[MS2] SrAs2O6 (P-31m): V/N = 12.6 A^3/atom
[r²SCAN] ordered InSe0.5S0.5, 2D slab (remark: doubtful): conduction band minimum below the vacuum level = 4.44 eV
[PBE] Li5TaO5 (C2/m, monoclinic), +0.75% uniaxial strain along [100]: V/N = 10.0 A^3/atom
[PBE] cubic lead titanate (Pm-3m, cubic): softest optical mode frequency at q = 0 (negative if unstable) = -181.3 cm-1, average high-frequency dielectric constant = 8.534; vs experimental value: PbTiO3 (P4mm): electronic permittivity 6.25
[HSE06] disilicon dinitride oxide (Cmc21, orthorhombic), -2% uniaxial strain along [100]: calculated E_g^dir = 6.592 eV
[r²SCAN] Hf2Nb5N7 (C2/m): heat of formation = -1.36 eV atom⁻¹
[PBE] beta-yttrium disilicate (C2/m, monoclinic), +1.6% uniaxial strain along [001], other dimensions held: E_strained − E_unstrained = 1.738 meV per atom, uniaxial stress (+ tensile, − compressive) = 2.963 GPa
[PBE] CaMnO2 (C2/m, monoclinic), -2.4% biaxial strain in the (001) plane (remark: doubtful): electron effective mass = 1.08 m_0
[r²SCAN] Sr2ScNbO6 (P4/mmm, tetragonal): V/N = 13.4 A^3/atom
[PBEsol] dipotassium sodium hexafluoroaluminate (Fm-3m, cubic), +2% biaxial strain in the (111) plane, other dimensions held: softest optical mode frequency at q = 0 (negative if unstable) = 24.52 cm-1, average high-frequency dielectric constant = 1.999, directionally averaged long-wavelength refractive index = 1.414, birefringence (n_e − n_o) = 0.000; vs experimental value: unstrained K2NaAlF6 (elpasolite, Fm-3m): refractive index 1.376 (at 589 nm)
[MACE-MPA-0 (machine-learned potential)] Al4Ge (R-3m): V/N = 25.2 A^3/atom
[r2SCAN+rVV10] ordered WS0.5Se0.5Te (P3m1, trigonal), at 2 GPa: electron effective mass = 0.46 m_0
[LDA] MnFe2Al (I4/mmm, tetragonal), at 3 GPa: magnetic moment = 0.00 μB per atom; vs experimental value: MnFe2Al (Fm-3m) at ambient pressure: saturation moment per atom 0.395 μB (magnetization)
[PET-OMAD-S (machine-learned potential)] Be2Zn3Se2Te3 (R3m): softest optical mode frequency at q = 0 (negative if unstable) = 34.11 cm-1
[PBEsol] MoSi2-type AlAu2, on the lattice of MnAu2: softest optical mode frequency at q = 0 (negative if unstable) = 98.06 cm-1
[LDA] boron nitride, 2D slab, +1% biaxial strain in its plane (remark: without LO-TO splitting): highest-frequency Γ mode without LO–TO splitting = 1340 cm-1